DFT results

r²SCAN+rVV10 gives Be$_2$Cd$_3$SeTe$_4$ (I-4m2, no. 119) a V/N of 28.1 Å3/atom. OFR2 predicts that CdRh$_2$ (Fd-3m, no. 227) has a V/N of 16.0 Å3/atom. DFT-HSE06 predicts that NbScSn (P4/nmm, no. 129) has a V/N of 21.5 Å3/atom. DFT-HSE06 gives Co$_3$CuN (Pm-3m, no. 221) a V/N of 10.6 Å3/atom. PET-OMat-S (machine-learned potential) predicts that AgGe$_2$Mg$_4$Pt (P-6m2, no. 187) has a V/N of 19.0 Å3/atom. r²SCAN+rVV10 gives AsHf$_2$Zr$_2$ (P-3m1, no. 164) a V/N of 22.0 Å3/atom. DFT (LDA) gives AsCdGaS (R3m, no. 160) a V/N of 23.0 Å3/atom. r²SCAN+rVV10+SOC predicts that AlCuGa$_4$Te$_8$ (P-42m, no. 111) has a V/N of 29.8 Å3/atom. MACE-MPA-0+D3(BJ) (machine-learned potential) predicts that CaMg$_2$S$_3$ (P-3m1, no. 164) has a V/N of 18.7 Å3/atom. r²SCAN+D3(BJ) gives boron antimonide (R-3m, no. 166) a V/N of 18.3 Å3/atom. DFT-r2SCAN predicts that AlAs$_2$B (R3m, no. 160) (under 20 GPa pressure) has a V/N of 15.6 Å3/atom. DFT-r2SCAN gives silver(I) iodate (R3m, no. 160) a V/N of 17.5 Å3/atom. In the lab, AgIO3 (Pca21) shows a volume of 15.94 Å³/atom (diffraction). DFT-PBEsol gives BaFNaS (P4/nmm, no. 129) a V/N of 21.9 Å3/atom. DFT-r2SCAN predicts that CuIn (P6$_3$/mmc, no. 194) (uniaxial strain ε = +1.5% along [1-100]) has a V/N of 18.6 Å3/atom. DFT-PBEsol predicts that BeCN$_2$ (I-4m2, no. 119) (under 2.5 GPa pressure) has a V/N of 9.2 Å3/atom. r²SCAN+SOC predicts that CrB-type niobium monoboride has a V/N of 11.4 Å3/atom. In the lab, NbB (Cmcm) shows a volume of 11.39 Å³/atom (diffraction).